r2SCAN predicts that Ag3NbTe2S2 [Cmm2, #35] has a volume of 30 Å³ per atom.

PBE+D3(BJ) predicts that WMo2S6 [Cm, #8] has a volume of 17 Å³ per atom.

PET-OMat-S (machine-learned potential) predicts that Mn3Co [Pm-3m, #221] has a volume of 11 Å³ per atom.

PBEsol predicts that InGa3N4 [Cm] has a volume of 12 Å³ per atom.

PBE gives MoGe2 [Pnma, #62] a volume of 16 Å³ per atom. As measured, it has a volume of 15.65 Å³/atom (diffraction).

PET-OMat-S (machine-learned potential) predicts that K4NaAgCl6 [Cmmm, #65] has a volume of 29 Å³ per atom.

GFN1-xTB (tight binding) gives rock-salt TiC [Fm-3m, #225] a volume of 10 Å³ per atom. Experiment gives it a volume of 10.13 Å³/atom (diffraction).

PET-OMat-S (machine-learned potential) gives CoAgAl2 [P4/mmm, #123] a volume of 14 Å³ per atom.

PBE+D4 predicts that GaAl3InSb5 [Cm, #8] has a volume of 30 Å³ per atom.

vdW-DF2 predicts that LiAg3H4F8 [R-3m] has a volume of 14 Å³ per atom.

MACE-MPA-0 (machine-learned potential) predicts that Li2Zn2AsP [P-4m2, #115] has a volume of 17 Å³ per atom.

PBEsol gives InGa3O6 [R3] a volume of 10 Å³ per atom.